Calculated properties

PBE predicts that TlAlPAs in Pmm2 (remark: without LO-TO splitting) has a highest-frequency Γ mode without LO–TO splitting of 382 cm-1.

As measured, unstrained InSe (gamma (layered), R3m) has a highest zone-centre phonon of 227 cm⁻¹ (Raman). r²SCAN+SOC predicts that InSe in I4/mcm (using the InTe cell parameters) (remark: without LO-TO splitting) has a highest-frequency Γ mode without LO–TO splitting of 214 cm-1.

EAM (force field) predicts that C15 ZrMo2 in Fd-3m (+0.8% biaxial strain in the (001) plane) (remark: without LO-TO splitting) has a highest-frequency Γ mode without LO–TO splitting of 306 cm-1.

revPBE predicts that PtNiSi in P6₃/mmc (remark: without LO-TO splitting) has a highest-frequency Γ mode without LO–TO splitting of 349 cm-1.

MACE-MPA-0 (machine-learned potential) gives BaSnZr₂O₆ in P4/mmm (remark: without LO-TO splitting) a highest-frequency Γ mode without LO–TO splitting of 729 cm-1.

Experimentally, unstrained Se (chain-structured selenium, P3121) has a highest zone-centre phonon of 236 cm⁻¹ (powder, Raman spectroscopy). PBE+D3(BJ) predicts that trigonal Se (+0.5% (0001) biaxial strain) (remark: without LO-TO splitting) has a highest-frequency Γ mode without LO–TO splitting of 204 cm-1.

PET-OMat-S (machine-learned potential) predicts that Al3AsSb2 in I-4m2 (remark: without LO-TO splitting) has a highest-frequency Γ mode without LO–TO splitting of 343 cm-1.

SevenNet-0 (machine-learned potential) predicts that GeZr₂O₆ in I4/mmm (remark: without LO-TO splitting) has a highest-frequency Γ mode without LO–TO splitting of 629 cm-1.

PET-OMat-S (machine-learned potential) gives RuNiSi4 in R-3m (remark: without LO-TO splitting) a highest-frequency Γ mode without LO–TO splitting of 344 cm-1.

PET-MAD-S 1.6+D3(BJ) (machine-learned potential) predicts that NaAuSe in P4/nmm (remark: without LO-TO splitting) has a highest-frequency Γ mode without LO–TO splitting of 217 cm-1.

BLYP gives LiAg2Al in P4/mmm (+1.5% biaxial strain in the (001) plane, other dimensions held) (remark: without LO-TO splitting) a highest-frequency Γ mode without LO–TO splitting of 301 cm-1.

PET-OMat-S (machine-learned potential) gives CuPdSn in I4/mmm (remark: without LO-TO splitting) a highest-frequency Γ mode without LO–TO splitting of 199 cm-1.